Computed values

- Ir8Ni [I4/mmm]: LDA (VWN) D(E) averaged from about 0.2 eV below to about 0.2 eV above EF 1.112 states/eV per atom
- CuWS4 [C2/c]: HSE06 calculated energy gap 0.0 eV
- CaAu3Sn3 [P2_1/m], (010)-oriented surface, 4.7 Å film: LDA calculated energy gap 0.0 eV
- Sc2S3 [Fddd], (001) surface, 5.5 Å film: HSE06 conduction band minimum below the vacuum level 3.4 eV
- CaAsN [P21/m], neutral N vacancy, 48-atom cell, from the pure elements: SG4 E_f 0.5 eV
- Rb2Te5 [C2/m], (110) surface, 6.7 Å film: sX-LDA calculated minimum direct energy gap 1.441 eV
- LiNbO3-type zinc tin trioxide [R3c], Re-on-Sn substitution, 1 in 8: r2SCAN+D3(BJ) substitution energy 1.7 eV
- triiron silicide (Fe3Si) [P6_3/mmc], (0001)-oriented surface, 8.1 Å film: vdW-DF-C09 D(E) averaged from about 0.2 eV below to about 0.2 eV above EF 1.169 states/eV per atom, degree of spin polarisation around EF -2.80 %, largest local magnetic moment (spin contribution) 1.971 μ_B
- Sn3AsTe2 [C2/m], (001)-oriented surface, 13.1 Å film: r2SCAN+rVV10 (remark: doubtful: it includes the strain energy of another functional's geometry) surface energy γ 0.3 J/m2
- LaRh2O6 [P-31m]: HSE06 (remark: doubtful: it includes the strain energy of another functional's geometry) ΔHf -1.5 eV/atom
- MgZnGe3O8 [Cm], neutral Ge-site vacancy (site 1 of 2), 26-atom cell, from the pure elements: r2SCAN+rVV10 E_f 10.5 eV
- orthorhombic MnCoGe, (010)-oriented surface, 5.6 Å film: r²SCAN largest local magnetic moment (spin contribution) 3.968 μ_B
- SmAu2Si2 [I4/mmm]: r²SCAN D(E) averaged from about 0.4 eV below to about 0.4 eV above EF 0.868 states/eV per atom, degree of spin polarisation around EF 68.21 %, largest local magnetic moment (spin contribution) 5.316 μ_B
- D022 vanadium trialuminide, Pd-on-vanadium substitution, 1 in 9: mBEEF D(E) averaged from about 0.4 eV below to about 0.4 eV above EF 0.233 states/eV per atom
- Ga3Al2As4Sb [Cm]: GGA-PBEsol wavenumber of the lowest-lying optical phonon at the Brillouin zone centre (negative if imaginary) 55.05 cm^-1
- SrAl2Te4 [P4/nbm]: PET-OMat-S (machine-learned potential) wavenumber of the lowest-lying optical phonon at the Brillouin zone centre (negative if imaginary) 38.28 cm^-1
- TiMn2Sb [Fm-3m], (110)-oriented surface, 8.5 Å film: vdW-DF2 (remark: doubtful: it includes the strain energy of another functional's geometry) surface energy γ 0.9 J/m2
- Ag3BrI2 [Cm], neutral Br vacancy, 30-atom cell: LDA calculated largest Eg near the Fermi energy 2.021 eV, calculated E_LUMO − E_HOMO 0.000 eV
- Cd3Hg2Se2S3 [Imm2]: Stillinger-Weber (force field) incompressibility 60 GPa
- HfTi4Se8Te2 [P-3m1], neutral Ti interstitial, 45-atom cell: r2SCAN+D3(BJ) D(E) averaged from about 0.4 eV below to about 0.4 eV above EF 0.442 states/eV per atom
- NbSn2 [I4/mmm], (001)-oriented surface, 18.5 Å film: HSEsol calculated energy gap 0.0 eV [measured: bulk NbSn2 (Fddd): band gap 0 eV (a metal, no gap)]
- BiSF [Pnma]: HSE06+D3(BJ) calculated energy gap 2.6 eV
- α-strontium metasilicate [C2/c], K-on-Sr substitution (site 2 of 2), 1 in 6: SevenNet-0+D3(BJ) (machine-learned potential) substitution energy 4.6 eV
- ScCu2Si [Cmcm], (001)-oriented surface, 6.3 Å film: HISS D(E) averaged from about 0.2 eV below to about 0.2 eV above EF 0.361 states/eV per atom